Computed values

With DFT-PBE, we obtain for Al2SnSiO7 (space group Cm) a cell volume per atom of 11.5 Å³ per atom.

With PET-OMAD-S (machine-learned potential), we obtain for ordered InP0.5Sb0.5 (space group P3m1) a cell volume per atom of 29.8 Å³ per atom.

With PBE+D3(BJ), we obtain for HfSe2 (space group P63/mmc) a cell volume per atom of 24.3 Å³ per atom.

Calculations on Bi4O4TeSe (space group Cmmm) with MACE-MPA-0 (machine-learned potential) yield a cell volume per atom of 19.8 Å³ per atom.

With DFT (LDA), we obtain for Si4GeC3 (space group P-43m) a cell volume per atom of 12.5 Å³ per atom.

With rev-vdW-DF2, we obtain for FeSe (space group P4/nmm) (remark: doubtful) a cell volume per atom of 18.2 Å³ per atom. Experiment gives it a volume of 19.65 Å³/atom (293 K, diffraction).

Calculations on Ca4P2O (space group I4/mmm) with DFT-PBE yield a cell volume per atom of 21.9 Å³ per atom.

With DFT-PBEsol, we obtain for InGaNSb (space group P3m1) a cell volume per atom of 21.4 Å³ per atom.

With DFT-PBEsol, we obtain for NiAs-type CrTe (space group P63/mmc) a cell volume per atom of 20.9 Å³ per atom. In the lab, it shows a volume of 21.31 Å³/atom (diffraction).

Calculations on YSc2N3 (space group C2/m) with DFT-r2SCAN yield a cell volume per atom of 12.5 Å³ per atom.

Calculations on AlInO3 (space group R3c) with SevenNet-l3i5 (machine-learned potential) yield a cell volume per atom of 10.6 Å³ per atom.

Calculations on Sr2ZrTiO6 (space group P4/mmm) with DFT-PBEsol yield a cell volume per atom of 13.0 Å³ per atom.

Calculations on V3B2 (space group P4/mbm) with DFT-r2SCAN yield a cell volume per atom of 9.8 Å³ per atom. When V3B2 (P4/mbm) is measured, the volume is 10.02 Å³/atom (diffraction).

Calculations on LaTe3 (space group Cmcm) with PBE+D3(BJ) yield a cell volume per atom of 31.2 Å³ per atom.

Calculations on InGa3Se4 (space group Cm) with r2SCAN+D3(BJ) yield a cell volume per atom of 25.7 Å³ per atom.

With DFT-PBEsol, we obtain for ordered Sn0.5Si0.5O2 (space group P21/c) a cell volume per atom of 9.8 Å³ per atom.

Calculations on hexagonal LaCl3 with PET-OMAD-S+D3(BJ) (machine-learned potential) yield a cell volume per atom of 25.9 Å³ per atom.

With DFT-PBE, we obtain for Cs2SnF6 (space group P-3m1) a cell volume per atom of 20.9 Å³ per atom.

Calculations on K2La2ZrSn3O12 (space group I4mm) with DFT-PBE yield a cell volume per atom of 14.0 Å³ per atom.

Calculations on InGa2Al3As5P (space group Cm) with GFN1-xTB (tight binding) yield a cell volume per atom of 22.8 Å³ per atom.

Calculations on ordered Al0.75Ga0.25Te0.5Se0.25S0.25 (space group P3m1) with PET-OMAD-S+D3(BJ) (machine-learned potential) yield a cell volume per atom of 25.1 Å³ per atom.

With MACE-MPA-0 (machine-learned potential), we obtain for ordered Mg0.5Zn0.5O (space group Pmmn) a cell volume per atom of 9.9 Å³ per atom.

With DFT-PBEsol, we obtain for ordered Mg0.75Zn0.25Se (space group R-3m) a cell volume per atom of 19.8 Å³ per atom.

With PET-OMAD-S+D3(BJ) (machine-learned potential), we obtain for β-InSe (space group P63/mmc) a cell volume per atom of 27.5 Å³ per atom.